Computed values

At the hybrid DFT (HSE06) level, CaPdAlSi2 (No. 119) (+3.6% biaxial strain in the (100) plane) (remark: without LO-TO splitting) shows a highest Γ-point phonon frequency of 389 cm-1.
At the DFT (r2SCAN) level, BaAg2Cl8 (I422) (remark: without LO-TO splitting) shows a highest Γ-point phonon frequency of 339 cm-1.
At the PET-OMat-S (machine-learned potential) level, Mo2RhAg (Pmmm) (remark: without LO-TO splitting) shows a highest Γ-point phonon frequency of 212 cm-1.
At the hybrid DFT (HSE06) level, Zr3AlC (Pm-3m) (remark: without LO-TO splitting) shows a highest Γ-point phonon frequency of 608 cm-1.
According to DFT (r2SCAN), dihafnium silicide (No. 140) (+1.2% biaxial strain in the (001) plane) (remark: without LO-TO splitting) has a highest Γ-point phonon frequency of 343 cm-1.
According to MACE-MPA-0 (machine-learned potential), PdPtNi2GeSi (P4mm) (remark: without LO-TO splitting) has a highest Γ-point phonon frequency of 391 cm-1.
At the DFT (r2SCAN) level, chalcopyrite magnesium silicon nitride (remark: without LO-TO splitting) shows a highest Γ-point phonon frequency of 887 cm-1. In experiments on MgSiN2 (wurtzite-derived orthorhombic, Pna21), the highest zone-centre phonon is 1026 cm⁻¹ (powder, Raman).
At the MACE-MPA-0 (machine-learned potential) level, Pd10ZnIn (No. 12) (remark: without LO-TO splitting) shows a highest Γ-point phonon frequency of 201 cm-1.
According to MEAM (force field), B2 PdCu (at 8 GPa) (remark: without LO-TO splitting) has a highest Γ-point phonon frequency of 196 cm-1.
At the DFT (PBEsol) level, aluminum monoxycarbide (No. 115) (-1% biaxial strain in the (001) plane) (remark: without LO-TO splitting) shows a highest Γ-point phonon frequency of 812 cm-1.
At the DFT (r2SCAN) level, CsLiZnS2 (No. 119) (remark: without LO-TO splitting) shows a highest Γ-point phonon frequency of 415 cm-1.
According to DFT (PBEsol), B3PAsSb (No. 8) (remark: without LO-TO splitting) has a highest Γ-point phonon frequency of 763 cm-1.